DFT results

According to PBE+D4, rock-salt CaS ([001] axis strained uniaxially by +1%) has a cell volume per atom of 22.9 Å3/atom. Experiment gives unstrained CaS (Fm-3m) a volume of 23.03 Å³/atom (diffraction). According to DFT (PBEsol), CuAu-ordered InGaP2 (-1.5% (001) biaxial strain) has a Voigt–Reuss–Hill shear modulus of 40.48 GPa, a Young's modulus E in the Hill approximation of 104.1 GPa, a C11 of 144.6 GPa, a C12 of 34.50 GPa and a C13 of 61.13 GPa. At the DFT (PBEsol) level, CuPt [P-6m2] (remark: doubtful) shows a density of states N(E) averaged over approximately E_F ± 0.2 eV of 0.426 states/eV per atom. According to PBEsol+D3, trigonal gallium aluminum nitride GaAlN2 [P3m1] (-1% (11-20) biaxial strain) has a calculated minimum direct band gap of 2.995 eV. According to PET-OMAD-S (machine-learned potential), NaLi7Se4 [P-43m] has a Voigt–Reuss–Hill shear modulus of 21.25 GPa, a Young's modulus E in the Hill approximation of 52.29 GPa, a highest zone-center phonon frequency of the computed cell of 421.4 cm^-1, a ΔE_mix vs. Fm-3m Li2Se and Fm-3m Na2Se of 24.59 meV per atom, a Poisson's ratio from the Hill-averaged bulk and shear moduli of 0.230 and a polycrystalline longitudinal sound velocity of 4.599 km s⁻¹. According to HSE06@PBE, cubic GaAs has a calculated band-gap energy of 1.13 eV. As measured, it has a band gap of 1.4 eV (300 K). At the LAK level, tetragonal lanthanum nickel phosphide LaNi2P2 [I4/mmm] shows a density of states N(E) averaged over approximately E_F ± 0.2 eV of 0.352 states/eV per atom. At the GW (G0W0@PBE) level, cubic lithium antimonide Li3Sb [Fm-3m] ([111] axis strained uniaxially by -2.25%) shows a calculated minimum direct band gap of 3.235 eV. Measurements on Li3Sb (Fm-3m) find a smallest direct gap of 3.1 eV (film, optical).